Calculated properties

Task: estimate the DFT (PBEsol) result for a (1 1 0)-oriented zinc-blende ZnS surface (F-43m) (5.7 Å slab).
Answer: ionization potential 5.98 eV
Experimentally, it has an ionisation energy of 7.5 eV ((110) face, photoemission).

Q: What does PET-OMat-S+D3(BJ) (machine-learned potential) give for a nanosheet of MoSeS (molybdenum sulfide selenide) (C2/m) (1-layer-thick film)?
A: The formation energy is -0.76 eV per atom.

Q: What does DFT (r2SCAN) give for Co substituting for Fe in tetragonal Fe2B (I4/mcm) (1 in 16)?
A: The substitution energy is 0.01 eV.

Task: estimate the DFT (PBEsol) result for a neutral missing arsenic atom in Ca2AsH (P4/mmm) (simulation box of 32 atoms).
Answer: mean outward shift of the defect site's first shell of neighbours 0.066 Å and largest shift of a host atom 0.077 Å